First-principles data

| crystal | space group | system | theory | remark | result | experiment |
|---|---|---|---|---|---|---|
| In4Ni4Bi3Sb | P-43m | - | PBEsol+DMFT | - | highest long-lived on-site d-electron moment in the paramagnetic (PM) phase 0.032 μ_B; max. d-shell μ_inst 0.931 μ_B; mass enhancement factor 1.173 | - |
| L12 Pd3Sn | Pm-3m | +1.5% biaxial strain in the (111) plane | SG4 | - | atomic volume 15.9 Å³ per atom | unstrained Pd3Sn (Pm-3m): volume = 15.71 Å³/atom (diffraction) |
| MoP | P-6m2 | +2.4% uniaxial strain along [1-100], other dimensions held | PBEsol | - | lowest optical phonon frequency at Γ (imaginary shown as negative) 391.9 cm⁻¹ | - |
| PtS2Cl6 | P-1 | at 6 GPa | HSE06+D3(BJ) | - | calculated band gap Eg 2.94 eV | - |
| CaAg2 | Imma | +3% biaxial strain in the (010) plane | r2SCAN | - | lowest optical phonon frequency at Γ (imaginary shown as negative) 57.50 cm⁻¹ | - |
| ordered Ta0.5Nb0.5Pd | P4/mmm | - | vdW-DF-cx | doubtful: it includes the strain energy of another functional's geometry | E_mix (ref. NbPd and TaPd, both P4/mmm) -3.652 meV/atom | - |
| 3R-tungsten(IV) sulfide | - | at 1.5 GPa | mBEEF | - | calculated band gap Eg 1.16 eV | WS2 (3R, R3m) at ambient pressure: optical gap = 2.07 eV |
| In2GaAuO6 | P-1 | - | MACE-MPA-0 (machine-learned potential) | - | lowest optical phonon frequency at Γ (imaginary shown as negative) 61.49 cm⁻¹ | - |
| RbNa2BN2 | I4/mmm | on the lattice of KNa2BN2 | HSE06+BSE | - | binding energy Eb of the lowest-energy direct exciton 0.799 eV; real part of the complex refractive index at 589 nm with excitonic effects 1.950 | - |
| EuGe2-type barium silicide | - | +1.5% biaxial strain in the (0001) plane | HSE06 | - | electronic DOS in a window of about ±0.2 eV centered on the Fermi energy 0.207 states/eV per atom; Fermi-surface average of vF 6.134 10⁵ m/s; E(ε) − E(0) 4.849 meV/atom; mean in-plane stress σ∥ (positive = tensile) 2.000 GPa | - |
| Al4TeSe3At4 | P1 | - | r²SCAN+D3(BJ) | - | atomic volume 35.1 Å³ per atom | - |
| B1 niobium(IV) carbide | - | -1% biaxial strain in the (110) plane | PBEsol+DMFT | - | highest long-lived on-site d-electron moment in the paramagnetic (PM) phase 0.061 μ_B; max. d-shell μ_inst 1.654 μ_B; mass enhancement factor 1.057 | - |
| Pb4SnSTe4 | R-3m | -1% biaxial strain in the (10-10) plane | PET-OMAD-S (machine-learned potential) | - | lowest optical phonon frequency at Γ (imaginary shown as negative) 30.52 cm⁻¹ | - |
| Y4BNS2 | P2/m | - | r2SCAN | - | average distance from the B site to its 6 nearest neighbors 2.574 Å | - |
| Y4Hf3ZrAs4 | C2/m | - | HSE06 | - | calculated band gap Eg 0.00 eV | - |
| HfTaAsP | P63mc | - | HSE06 | - | calculated band gap Eg 0.00 eV | - |